DFT results

According to r²SCAN, AlNb3O6 (P63/mcm) has a net magnetic moment μ of 0.00 μ_B/atom.

At the r²SCAN level, monoclinic Ba2Sr3Cl9 (C2) shows an average volume per atom of 32.0 A^3/atom.

At the GGA-PBE level, tetragonal silver indium disulfide (I-4m2) shows a formation energy of -0.34 eV per atom.

At the r²SCAN level, rhombohedral barium hexafluoronickelate(IV) (R-3m) shows a decomposition energy per F2 released of 2.38 eV per molecule and a mass loss as F2 in the first decomposition step of 6.1 %.

At the r²SCAN level, tetragonal LuCl2 (P42/mnm) shows a crystallographic density D_x of 5.34 g/cc, an energy relative to competing phases of 246 meV per atom, a cohesion energy of 4.34 eV per atom and a D(E_F) of 0.49 per eV per atom.

At the r²SCAN level, VSiP (C2/m) shows a formation energy of -0.38 eV per atom.

At the r2SCAN+rVV10 level, Fr2CuIr(CN)6 (Fm-3m) shows a formation energy of -0.10 eV per atom.

At the r2SCAN+U+rVV10 level, monoclinic Fe5O3Br9 (Cm) shows a formation energy of -0.81 eV per atom.

At the r²SCAN level, orthorhombic KTlPbBr4 (Imma) shows an average volume per atom of 41.8 A^3/atom.

According to HSE06, YBiO2Cl2 (P4mm) has a theoretical smallest direct band-gap energy E_g,dir of 4.06 eV.

In the lab, NiBe (Pm-3m) shows a density of 6.252 g/cm³ (X-ray density). According to GGA-PBEsol, cubic nickel beryllide (Pm-3m) has a crystallographic density D_x of 6.52 g/cc and a D(E_F) of 0.57 per eV per atom.

At the GGA-PBE level, orthorhombic FeNiGe (Pnma) shows a formation energy of -0.15 eV per atom.

According to r²SCAN, hexagonal Lu5Bi3 (P63/mcm) has a formation energy of -0.64 eV per atom.

At the r2SCAN+rVV10 level, tetragonal CdAsP (P4322) shows an average volume per atom of 23.4 A^3/atom.

At the GGA-PBE level, monoclinic Cs4KMnS4 (C2/c) shows an average volume per atom of 38.9 A^3/atom.

According to r2SCAN+U, monoclinic titanium(III) oxyfluoride (P21/c) has a spin polarisation of the current along its most favourable direction of 0.0 %, a maximum altermagnetic spin splitting of 0.00 eV, an average AM spin splitting of 0.000 eV and a stabilization energy of the best altermagnetic state over the best non-altermagnetic state of -19.3 meV per magnetic atom.

According to r2SCANh, rhombohedral Li3O(N3) (R3m) has a theoretical smallest direct band-gap energy E_g,dir of 5.19 eV, a crystallographic density D_x of 1.79 g/cc and an energy relative to competing phases of 96 meV per atom.

In the lab, CsInTe2 (C2/c) shows a volume of 42.56 Å³/atom (293 K, diffraction). At the GGA-PBE level, tetragonal CsInTe2 (I4/mcm) shows an average volume per atom of 41.9 A^3/atom.

According to GGA-PBE, ScCoSi (Pnma) has a crystallographic density D_x of 4.99 g/cc, an energy relative to competing phases of -66 meV per atom, a cohesion energy of 5.41 eV per atom and a D(E_F) of 0.50 per eV per atom.

At the r²SCAN level, SrCu2B2C (I4/mmm) shows a formation energy of -0.08 eV per atom.

In the lab, UTi2O6 (C2/m) shows a density of 6.36 g/cm³ (brannerite, single crystal, X-ray density). At the r²SCAN level, brannerite UTi2O6 shows a crystallographic density D_x of 6.34 g/cc, an energy relative to competing phases of -13 meV per atom and a cohesion energy of 7.00 eV per atom.

At the r²SCAN level, trigonal Re2OsC (P-3m1) shows a net magnetic moment μ of 0.00 μ_B/atom.

At the r²SCAN level, orthorhombic CaLaReO6 (Aea2) shows a net magnetic moment μ of 0.00 μ_B/atom.

In the lab, CsCoO2 (Cmce) shows an ordered moment of 2.628 μB (for Co, 300 K, neutron powder diffraction). According to r2SCAN+U, monoclinic CsCoO2 (C2) has a site magnetic moment (max.) of 2.71 Bohr magnetons, a J_s of 0.00 T and an energy advantage of parallel spin alignment over the best alternative arrangement of -292 meV per magnetic atom.

According to r2SCAN+rVV10 fit to orders, Monte Carlo, monoclinic NaFe2VS4 (Cm) (transition: Néel) has a Néel temperature T_N from a fit to the energies of magnetic orderings of 108 K.

At the GGA-PBE level, orthorhombic ReOs (Pmma) shows a bulk modulus B_0 of 386 GPa.

At the r²SCAN level, orthorhombic ZrMoGe (Pnma) shows a bulk modulus B_0 of 179 GPa.

At the GGA-PBE level, sulvanite-type Cu3NbS4 (P-43m) shows a formation energy of -0.62 eV per atom.

In experiments on KNbO3 (Amm2), the volume is 12.94 Å³/atom (diffraction). At the r2SCAN+rVV10 level, orthorhombic perovskite potassium metaniobate shows an average volume per atom of 12.9 A^3/atom.

According to r2SCAN+D4, CuTaS3 (Pnma) has a crystallographic density D_x of 5.79 g/cc.

According to r²SCAN, half-Heusler TiPdGe has a crystallographic density D_x of 7.28 g/cc, an energy relative to competing phases of 64 meV per atom and a cohesion energy of 4.89 eV per atom.

At the r2SCAN+rVV10 level, K3Ag3Bi2 (R-3m) shows an average volume per atom of 31.0 A^3/atom.